First-principles data

Task: estimate the r²SCAN shifted to the HSE06 gap result for HgNpGe2O8 (space group C2/m).
Answer: b-axis refractive index at 589 nm 1.97, refractive index at 589 nm at 8° to the c axis 1.98 and refractive index at 589 nm nearly parallel to a* 2.05

Task: estimate the r²SCAN shifted to the HSE06 gap result for BaNiH6 (space group R-3m).
Answer: real part of the refractive index at 589 nm with the electric field perpendicular to c 2.19 and nc(589 nm) 2.22

Q: What does r²SCAN shifted to the HSE06 gap+SOC give for RaH2 (space group P6_3/mmc)?
A: The real part of the refractive index at 589 nm with the electric field perpendicular to c is 2.16 and the nc(589 nm) is 2.12.

Task: estimate the r²SCAN shifted to the HSE06 gap result for CsAsP2O8 (space group R-3).
Answer: real part of the refractive index at 589 nm with the electric field perpendicular to c 1.64 and nc(589 nm) 1.68

Q: What does r²SCAN shifted to the HSE06 gap give for SrRhSbO6 (space group P312)?
A: The real part of the refractive index at 589 nm with the electric field perpendicular to c is 0.66 and the nc(589 nm) is 2.70.

Q: What does r²SCAN+rVV10 shifted to the HSE06 gap give for Zn(NH3)2Cl2 (space group Ima2)?
A: The refractive index n along [100] at λ = 589 nm is 1.64, the b-axis refractive index at 589 nm is 1.67 and the nc(589 nm) is 1.69.
In experiments on Zn(NH3)2Cl2 (Imma), the refractive index is 1.598 (powder, at 589 nm, least principal value, grain immersion in white light) and the refractive index is 1.618 (powder, at 589 nm, middle principal value, grain immersion in white light).

Q: What does r²SCAN+U shifted to the HSE06 gap give for CaCrAmO4 (space group P-1)?
A: The refractive index at 589 nm for light polarized at 22° to a is 2.12, the refractive index at 589 nm at 45° to the c axis is 2.17 and the n (λ = 589 nm, E at 44° to b) is 2.19.

Q: What does r²SCAN shifted to the HSE06 gap give for CaB2TeO6 (space group R-3)?
A: The real part of the refractive index at 589 nm with the electric field perpendicular to c is 2.14 and the nc(589 nm) is 1.98.

Task: estimate the r²SCAN shifted to the HSE06 gap result for CoAuS2 (space group P6_3/mmc).
Answer: real part of the refractive index at 589 nm with the electric field perpendicular to c 3.77 and nc(589 nm) 4.02

Q: What does r²SCAN shifted to the HSE06 gap give for CaAlCmO4 (space group I4mm)?
A: The real part of the refractive index at 589 nm with the electric field perpendicular to c is 2.00 and the nc(589 nm) is 2.02.

Q: What does r²SCAN shifted to the HSE06 gap+SOC give for BiZrSbO6 (space group P-31c)?
A: The real part of the refractive index at 589 nm with the electric field perpendicular to c is 2.27 and the nc(589 nm) is 2.22.

Q: What does r²SCAN+rVV10 shifted to the HSE06 gap give for MgBeTe2 (space group Pmn2_1)?
A: The refractive index n along [100] at λ = 589 nm is 2.58, the b-axis refractive index at 589 nm is 2.61 and the nc(589 nm) is 2.59.

Q: What does r²SCAN shifted to the HSE06 gap give for Ba3Y2MoO9 (space group C2/c)?
A: The b-axis refractive index at 589 nm is 2.18, the refractive index at 589 nm at 26° to the c axis is 2.18 and the refractive index at 589 nm for light polarized at 25° to a is 2.19.

Task: estimate the r²SCAN shifted to the HSE06 gap result for ScOF (scandium oxyfluoride) (space group Fddd).
Answer: refractive index n along [100] at λ = 589 nm 1.79, b-axis refractive index at 589 nm 1.84 and nc(589 nm) 1.85

Q: What does r²SCAN+rVV10 shifted to the HSE06 gap give for Cs3RhBr6 (space group C2/m)?
A: The refractive index at 589 nm for light polarized at 9° to a is 1.91, the b-axis refractive index at 589 nm is 1.91 and the refractive index at 589 nm for light polarized nearly perpendicular to the ab plane is 1.93.

Task: estimate the r²SCAN shifted to the HSE06 gap+SOC result for Pb2I3Br (space group P63mc).
Answer: real part of the refractive index at 589 nm with the electric field perpendicular to c 2.91 and nc(589 nm) 2.70

Q: What does r²SCAN+rVV10 shifted to the HSE06 gap give for RbSrNbSe4 (space group P2_1/m)?
A: The index of refraction at 589 nm for light polarized perpendicular to the ab-plane is 2.51, the refractive index n along [100] at λ = 589 nm is 2.62 and the b-axis refractive index at 589 nm is 2.65.

Q: What does r²SCAN shifted to the HSE06 gap give for RaTi(PO4)2 (space group C2/m)?
A: The refractive index at 589 nm at 23° to the c axis is 1.79, the b-axis refractive index at 589 nm is 1.80 and the refractive index at 589 nm for light polarized at 27° to a is 1.85.

Task: estimate the r²SCAN shifted to the HSE06 gap result for SrPbTeO6 (space group P-31c).
Answer: real part of the refractive index at 589 nm with the electric field perpendicular to c 1.98 and nc(589 nm) 1.87

Q: What does r²SCAN shifted to the HSE06 gap give for Fr2SrNb2O7 (space group C2/m)?
A: The refractive index at 589 nm nearly parallel to a* is 2.08, the b-axis refractive index at 589 nm is 2.10 and the refractive index at 589 nm at 5° to the c axis is 2.16.

Task: estimate the r²SCAN shifted to the HSE06 gap result for Au2Al2SeS3 (space group C2).
Answer: refractive index at 589 nm at 51° to the c axis 2.65, b-axis refractive index at 589 nm 2.71 and refractive index at 589 nm for light polarized at 21° to a 2.72

Task: estimate the r²SCAN shifted to the HSE06 gap result for ZnGaON (space group Pmc2_1).
Answer: refractive index n along [100] at λ = 589 nm 2.31, b-axis refractive index at 589 nm 2.24 and nc(589 nm) 2.25

Q: What does r²SCAN+U+rVV10 shifted to the HSE06 gap give for AgMnBr5 (space group P1)?
A: The n (λ = 589 nm, E at 33° to b) is 1.45, the refractive index at 589 nm at 15° to the c axis is 1.63 and the refractive index at 589 nm for light polarized at 46° to a is 2.42.

Q: What does r²SCAN+rVV10 shifted to the HSE06 gap give for K2DyTmSe4 (space group P2/m)?
A: The index of refraction at 589 nm for light polarized perpendicular to the ab-plane is 2.31, the b-axis refractive index at 589 nm is 2.47 and the refractive index n along [100] at λ = 589 nm is 2.48.